First-principles data

r2SCAN predicts that MoSeTe (#31) (remark: doubtful: it includes the strain energy of another functional's geometry) has an energy of formation of -0.4 eV per atom.
PBEsol predicts that AuAlSn<sub>2</sub> (#164) has an energy of formation of -0.1 eV per atom.
PBE+D3(BJ) predicts that zirconium(IV) molybdate (#164) has an energy of formation of -2.4 eV per atom.
PBEsol gives orthorhombic TiNiSi an energy of formation of -0.9 eV per atom.
LDA predicts that Ba<sub>2</sub>BiPbO<sub>6</sub> (#12) has an energy of formation of -2.1 eV per atom.
r2SCAN predicts that CuAl2-type Zr<sub>2</sub>Fe has an energy of formation of 0.0 eV per atom.
PBEsol predicts that Sn<sub>3</sub>SiO<sub>8</sub> (#12) has an energy of formation of -1.9 eV per atom.
PBE predicts that Ni3RuSi8 (Pm-3m) has an energy of formation of -0.4 eV per atom.
MACE-MPA-0 (machine-learned potential) predicts that Ag<sub>3</sub>Al<sub>4</sub> (#12) has an energy of formation of -0.1 eV per atom.
PBEsol gives Cs<sub>2</sub>RbGa<sub>9</sub> (#119) (remark: doubtful: it includes the strain energy of another functional's geometry) an energy of formation of -0.2 eV per atom.
r2SCAN predicts that Th4As3PTe4 (I-42m) has an energy of formation of -1.4 eV per atom.
r2SCAN+D3(BJ)-ATM predicts that Mg<sub>2</sub>CdZn<sub>3</sub>O<sub>6</sub> (#8) has an energy of formation of -2.0 eV per atom.
revPBE gives Ge<sub>5</sub>STe<sub>4</sub> (#8) (remark: doubtful: it includes the strain energy of another functional's geometry) an energy of formation of -0.1 eV per atom.
PET-OMat-S (machine-learned potential) gives Hf2TiSe6 (R-3) (remark: doubtful: it includes the strain energy of another functional's geometry) an energy of formation of -1.2 eV per atom.
PBE gives CsCl-type ruthenium monoaluminide an energy of formation of -0.6 eV per atom. Experiment gives it a formation enthalpy of -109 kJ/mol (calorimetry).
PBE+D3(BJ) predicts that 2H-tantalum disulphide (#194) has an energy of formation of -1.2 eV per atom. In experiments on it, the formation enthalpy is -354 kJ/mol (powder, Kubaschewski's thermochemical tables).
PBEsol gives PdGa2Al2Ge (R3m) an energy of formation of -0.3 eV per atom.
PBEsol predicts that Ge<sub>2</sub>SiCN<sub>4</sub>O<sub>2</sub> (#1) has an energy of formation of -0.7 eV per atom.
r2SCAN gives YSc4AlN6 (C2/m) an energy of formation of -1.9 eV per atom.
PBEsol predicts that La<sub>2</sub>Ru<sub>6</sub>Si<sub>3</sub>Ge (#187) has an energy of formation of -0.6 eV per atom.
PBE+D3(BJ) gives a 2D form of Sn<sub>3</sub>SeS<sub>5</sub> (#146) (1-layer) an energy of formation of -0.4 eV per atom.
MACE-MPA-0 (machine-learned potential) predicts that SiGe (#45) has an energy of formation of 0.2 eV per atom.
PBEsol predicts that TaNb3V2N6 (P3m1) (remark: doubtful: it includes the strain energy of another functional's geometry) has an energy of formation of -1.3 eV per atom.
PBE gives a 2D form of Pt<sub>3</sub>Se<sub>2</sub>S<sub>4</sub> an energy of formation of -0.4 eV per atom.
PBEsol predicts that Sr2Pt2Cd (Immm) has an energy of formation of -0.7 eV per atom.
PBE predicts that Li2SnF6 (P-31m) has an energy of formation of -2.7 eV per atom.
PBE gives a 2D form of TaNbS<sub>2</sub>Se<sub>2</sub> (#12) (1-layer) (remark: doubtful: it includes the strain energy of another functional's geometry) an energy of formation of -1.0 eV per atom.
PBEsol predicts that Ge4Bi3SbTe10 (Pm) has an energy of formation of -0.1 eV per atom.
vdW-DF gives eta-AuSn4 (Ccce) an energy of formation of 0.0 eV per atom. Measurements on AuSn4 (phase not stated) find a formation enthalpy of -0.0802 eV/atom (298.15 K).
PET-MAD-S 1.6 (machine-learned potential) predicts that a 2D form of Zr<sub>2</sub>Te<sub>3</sub>Se has an energy of formation of -1.2 eV per atom.
PBE+D3(BJ) gives NbCoTe<sub>2</sub> (#14) an energy of formation of -0.4 eV per atom.
r2SCAN+D3(BJ) gives WMoS<sub>2</sub>Se<sub>2</sub> (#8) (remark: doubtful: it includes the strain energy of another functional's geometry) an energy of formation of -0.8 eV per atom.